{"formula": "RhIn2", "sg": "Fm-3m", "xc": "rSCAN", "cell volume per atom [A^3/atom]": 21.1}
{"formula": "chalcopyrite AgGaTe2", "case": "1 GPa", "xc": "CAM-B3LYP", "calculated band-gap energy [eV]": 3.54, "experiment": "AgGaTe2 (chalcopyrite, I-42d) at ambient pressure: band gap = 1.32 eV (direct)"}
{"formula": "Mg2AlVO6", "sg": "R3", "xc": "WC", "cell volume per atom [A^3/atom]": 9.7}
{"formula": "FeNi7B4", "sg": "Cmm2", "xc": "HSE12", "magnetic moment per atom [μB/atom]": 0.41}
{"formula": "BeCd6Se5Te2", "sg": "R3m", "xc": "PET-MAD-S 1.6 (machine-learned potential)", "stiffness matrix element C44 [GPa]": 14.36, "isotropic Poisson ratio (VRH)": 0.344, "longitudinal acoustic velocity (polycrystalline average) [km s⁻¹]": 3.526, "speed of sound (shear waves, polycrystal) [km s⁻¹]": 1.718, "ΘD (elastic) [K]": 187.4}
{"formula": "BaPbMnO4", "sg": "I4mm", "xc": "DFT (r2SCAN)", "magnetic moment per atom [μB/atom]": 0.00}
{"formula": "VBiO3", "sg": "Pm-3m", "case": "on the lattice of AlBiO3", "xc": "DFT (r2SCAN)", "remark": "doubtful", "largest local magnetic moment (spin contribution) [μB]": 1.333}
{"formula": "C5H4O3", "sg": "P21/c", "xc": "rVV10", "remark": "doubtful", "me* [m₀]": 3.16}
{"formula": "Mn5Fe2Ni7", "sg": "P4/mmm", "case": "+2.4% biaxial strain in the (001) plane", "xc": "DFT (r2SCAN)", "magnetic moment per atom [μB/atom]": 2.26}
{"formula": "Pd2Ag", "sg": "I4/mmm", "xc": "EAM (force field)", "bulk modulus B [GPa]": 153}
{"formula": "Hf3Zr2SSe9", "sg": "P3m1", "xc": "rev-vdW-DF2", "cell volume per atom [A^3/atom]": 24.7}
{"formula": "Sb8Se5STe6", "sg": "Cm", "xc": "r²SCAN+D3(BJ)", "a-axis lattice constant [angstrom]": 39.81, "unit-cell edge length b [angstrom]": 4.139, "lattice parameter c [angstrom]": 7.176, "calculated density [g/cc]": 6.096, "average nearest-neighbour interatomic distance [angstrom]": 2.869, "lattice angle β of the conventional cell [degrees]": 93.38}
{"formula": "PdS6Br2", "sg": "P-1", "xc": "r²SCAN+rVV10", "cell volume per atom [A^3/atom]": 23.6}
{"formula": "LuAu2", "sg": "P6/mmm", "case": "+3.6% [0001] uniaxial strain, lateral dimensions fixed", "xc": "hybrid DFT (HSE06)", "N(E) within ~0.2 eV of EF [states/eV per atom]": 0.491, "avg. Fermi velocity vF [10⁵ m/s]": 7.239}
{"formula": "Co2FeNi6", "sg": "C2/m", "xc": "DFT-PBEsol", "ΔHf [eV/atom]": -0.02}
{"formula": "SrMoO3", "sg": "Imma", "case": "-0.8% biaxial strain in the (001) plane", "xc": "DFT (LDA)", "N(E) within ~0.4 eV of EF [states/eV per atom]": 0.375}
{"formula": "Fe5Al3", "sg": "Cmmm", "case": "+1.5% [001] uniaxial strain, lateral dimensions fixed", "xc": "hybrid DFT (HSE06)", "remark": "doubtful: the cells may be in different spin or electronic states, so their differences needn't come from the stated change", "N(E) within ~0.2 eV of EF [states/eV per atom]": 0.278, "electron spin polarization in an energy window around EF [%]": -15.33, "largest local magnetic moment (spin contribution) [μB]": 2.939}
{"formula": "HfBi", "sg": "P213", "xc": "PET-OMAD-S (machine-learned potential)", "bulk modulus B [GPa]": 100}
{"formula": "HfZrTiSiSe8", "sg": "I-4", "xc": "MACE-MPA-0+D3(BJ) (machine-learned potential)", "stiffness matrix element C11 [GPa]": 80.17, "stiffness matrix element C12 [GPa]": 106.5, "stiffness matrix element C13 [GPa]": 50.71, "stiffness matrix element C33 [GPa]": 121.2, "stiffness matrix element C44 [GPa]": -23.53}
{"formula": "hexagonal close-packed Al", "case": "+1.6% [0001] uniaxial strain, lateral dimensions fixed", "xc": "DFT (r2SCAN)", "N(E) within ~0.2 eV of EF [states/eV per atom]": 0.391, "avg. Fermi velocity vF [10⁵ m/s]": 15.18}
{"formula": "IrCo5Al2", "sg": "Amm2", "xc": "MACE-MPA-0 (machine-learned potential)", "ΔHf [eV/atom]": -0.26}
{"formula": "Ti4Cr3C2N5", "sg": "R3m", "xc": "DFT-PBEsol", "magnetic moment per atom [μB/atom]": 0.37}
{"formula": "Ba5CuZn4", "sg": "P4/mmm", "xc": "DFT-PBEsol", "ΔHf [eV/atom]": -0.07}
{"formula": "NiPdAu2In", "sg": "P3m1", "xc": "PET-OMat-S (machine-learned potential)", "cell volume per atom [A^3/atom]": 18.2}
{"formula": "AlGaO3", "sg": "C2/c", "xc": "DD-r²SCANH", "calculated band-gap energy [eV]": 6.34, "experiment": "AlGaO3 (alloy, R-3c): band gap = 6.45 eV (film, XPS energy-loss onset)"}
{"formula": "In4Ga2Se5S", "sg": "P3m1", "case": "-2.4% uniaxial strain along [1-100]", "xc": "rev-vdW-DF2", "me* [m₀]": 0.08}
{"formula": "ordered Al2Te0.75Se0.25", "sg": "Amm2", "xc": "DFT (r2SCAN)", "remark": "doubtful: it relaxed to a cell whose proportions differ from the given one's by over 8%", "calculated band-gap energy [eV]": 0.00}
{"formula": "BaCa2ZnSnSiO8", "sg": "P3", "xc": "DFT (r2SCAN)", "cell volume per atom [A^3/atom]": 13.6}
{"formula": "CaAg2GeS3Se", "sg": "P21", "xc": "PET-OMat-S (machine-learned potential)", "remark": "without LO-TO splitting", "highest optical phonon frequency at Γ [cm-1]": 368}
{"formula": "TiTa2SiC4", "sg": "R3m", "xc": "MS-B86bl", "N(E) within ~0.2 eV of EF [states/eV per atom]": 0.216}
{"formula": "Ti4S2Se5Te", "sg": "P3m1", "xc": "HSE06+D3(BJ)", "N(E) within ~0.4 eV of EF [states/eV per atom]": 0.211}
{"formula": "BaPdBi2", "sg": "Cmcm", "xc": "PET-OMat-S (machine-learned potential)", "remark": "without LO-TO splitting", "highest optical phonon frequency at Γ [cm-1]": 139}